formula & space group & system & functional & remark & result & measured \\
\hline
C4H6N4O3S2 & P-1 & -1% biaxial strain in the (100) plane & r²SCAN+D3(BJ) & - & cell volume per atom 10.4 Å³ per atom & unstrained C4H6N4O3S2 (P-1): volume = 10.81 Å³/atom (100 K, diffraction) \\
MgCu₂SiS₂Se₂ & C2, No. 5 & - & PET-MAD-S 1.6 (machine-learned potential) & - & shear modulus (VRH average) 25.99 GPa; Hill-averaged Young's modulus 69.29 GPa; ν_H 0.333; polycrystalline longitudinal sound velocity 5.016 km/s; S-wave velocity of the polycrystalline material 2.509 km/s; Θ_D (elastic) 307.7 K & - \\
SrCoPdO₆ & P-31m, No. 162 & +1% [0001] uniaxial strain & r²SCAN & doubtful: a missing or small moment may come from starting with too little spin, or none & density of states within about 0.4 eV of the Fermi energy 0.622 states/eV per atom; spin polarization near the Fermi level -29.85 % & - \\
Zn₃SnSeTe₃ & R3m, No. 160 & - & r²SCAN & - & heat of formation -0.29 eV per atom & - \\